Computed values

Formula; Symmetry; measured; Functional; Band gap pressure coefficient [meV/GPa]; Calculated volumetric deformation potential of the energy gap [eV]; Calculated change in the smallest direct energy gap per unit volumetric strain [eV]; d(log moment)/d(log volume); Bulk modulus of elasticity [GPa]
VO2; #87; VO2 (monoclinic M1, P21/c): bulk modulus = 194 GPa (single crystal, 300 K, single-crystal XRD equation of state); r²SCAN+U; -4.0; 0.59; -0.63; 0.47; 146